DFT results

Task: estimate the PBE+D2 result for Cl2 I2 Mn1 Ni1 (Cm) (+2.4% [001] uniaxial strain).
Answer: total magnetic moment per atom 1.16 μB per atom

Task: estimate the PBE result for RbCuGaN2 (P-4m2).
Answer: total magnetic moment per atom 0.17 μB per atom

Q: What does PBE give for the Mn-Ir-Pd compound Mn2IrPd (C2/m) (+2% (001) biaxial strain)?
A: The total magnetic moment per atom is 0.00 μB per atom.

As measured, CoPd (alloy, Fm-3m) has a saturation moment per atom of 1.165 μB (magnetic induction).
Task: estimate the LDA result for the Co-Pd compound CoPd (P4/mmm).
Answer: total magnetic moment per atom 1.05 μB per atom